Simulation summary

formula & space group & theory & remark & result & lab value \\
\hline
tetragonal Sr2Mn3Sb2O2 & I4/mmm & r2SCAN & - & C11 122 GPa; C12 51.9 GPa; C13 30.8 GPa; C33 84.7 GPa; C44 40.5 GPa; C66 54.3 GPa & - \\
V5MoSi2 & P-4m2 & r2SCAN & - & C11 363 GPa; C12 143 GPa; C13 150 GPa; C33 348 GPa; C44 94.6 GPa; C66 105 GPa & - \\
monoclinic Cu-Zn compound Cu3Zn7 & C2/m & r2SCAN & - & C11 198 GPa; C12 103 GPa; C13 57.3 GPa; C22 146 GPa; C23 109 GPa; C33 197 GPa & - \\
C40 NbSi2 & P6422 & r2SCAN & - & C11 367 GPa; C12 68.5 GPa; C13 81.9 GPa; C33 468 GPa; C44 144 GPa & C11 = 380.2 GPa (single crystal, resonant ultrasound spectroscopy), C12 = 75.9 GPa (single crystal, resonant ultrasound spectroscopy), C13 = 88.3 GPa (single crystal, resonant ultrasound spectroscopy), C33 = 468 GPa (single crystal, resonant ultrasound spectroscopy), C44 = 145.3 GPa (single crystal, resonant ultrasound spectroscopy) \\
Mg2PdO4 & Imma & r2SCAN & - & C44 83.4 GPa; C55 75.4 GPa; C66 42.3 GPa & - \\
orthorhombic Zr2P (zirconium phosphide) & Pnma & r2SCAN & - & C11 215 GPa; C12 120 GPa; C13 45.6 GPa; C22 217 GPa; C23 129 GPa; C33 184 GPa & - \\
monoclinic Na3Ni(CO3)(PO4) & P2_1/m & r2SCAN+U & - & C46 1.0 GPa & - \\
YZrZn6 & P-6m2 & r2SCAN & elastically unstable & C11 95.4 GPa; C12 104 GPa; C13 70.1 GPa; C33 168 GPa; C44 48.4 GPa & - \\
A-La2O3 & - & r2SCAN & - & C11 212 GPa; C12 127 GPa; C13 85.2 GPa; C33 134 GPa; C44 63.8 GPa; C14 31.2 GPa & - \\
monoclinic Sc2MnGe2 (scandium manganese germanide) & C2/m & r2SCAN & - & C46 0.7 GPa & - \\
orthorhombic Fe14CoSi (iron cobalt silicide) & Cmmm & r2SCAN & - & C44 46.0 GPa; C55 109 GPa; C66 118 GPa & - \\
Ca3RhC4 & C2/m & r2SCAN & - & C11 225 GPa; C12 8.5 GPa; C13 46.4 GPa; C22 128 GPa; C23 47.6 GPa; C33 111 GPa & - \\